Co2FeB2 (P4/mbm) by SevenNet-0 (machine-learned potential) → bulk modulus B0 268 GPa
Ca2Ni3CuSnSi (P3m1), on the lattice of Ca2Ni3CuSiGe by HSE06 → computed energy gap 0.00 eV
ScNbO₄ (P4̄m2) by MS2 → computed lowest direct bandgap 2.377 eV; vs observed: ScNbO4 (monoclinic wolframite-type, P2/c): band gap = 4.8 eV (powder, UV-vis diffuse reflectance)
Bi₈Te₃ (R3̄m), uniaxial strain ∥ [0001]: -3% by SCAN+rVV10 → V/N 33.6 Å^3/atom
RbPbGeO₃F (P6̄m2), using the CsPbGeO₃F cell parameters by mBJ → computed energy gap 4.33 eV
K₂CaZrSe₄ (P2/m) by PBEsol → V/N 27.2 Å^3/atom
SrTaAsO₆ (P312) by r2SCAN → E_f -2.58 eV atom⁻¹
Ni₅In₃ (Cmmm), +1.6% biaxial strain parallel to (010) by r2SCAN → DOS within ~0.2 eV of EF 0.567 states/eV per atom, strain energy 4.065 meV per atom, average of the two in-plane principal stresses (tension taken as positive) 2.843 GPa
IrAg7 (Fm-3m) by optB86b-vdW → DOS within ~0.2 eV of EF 0.401 states/eV per atom
SrMg2AlGe (I4mm) by PET-MAD-S 1.6 (machine-learned potential) → E_f -0.36 eV atom⁻¹
Ni₂Ge (P6̄2m) by r2SCAN → E_f -0.25 eV atom⁻¹; vs observed: Ni2Ge (Pnma): formation enthalpy = -111 kJ/mol, or -0.383 eV/atom
ordered Cd₀.₂₅Zn₀.₇₅S₀.₇₅Se₀.₂₅ (Cm), using the MgZn₃S₃Se cell parameters by evGW0@r²SCAN → computed energy gap 3.08 eV
ordered LaGaZn₀.₅Cd₀.₅ (P3̄m1) by HSE06 → computed energy gap 0.00 eV
ordered Al₂CS₀.₅Se₀.₅ (I4̄) by PET-OMat-S+D3(BJ) (machine-learned potential) → c44 95.71 GPa, νH 0.252, polycrystalline longitudinal elastic wave velocity vl 7.905 km/s, S-wave velocity of the polycrystalline material 4.550 km/s, Debye temperature from elastic constants 600.9 K
ordered BaAg₂In₁.₅Ga₀.₅ (P4̄m2), uniaxial strain ∥ [110]: +1% by r2SCAN → computed energy gap 0.00 eV
YAu₂Zn₅ (Immm) by PET-OMAD-S (machine-learned potential) → minimum optical phonon frequency ω_min at the Γ point (imaginary modes negative) 50.54 cm⁻¹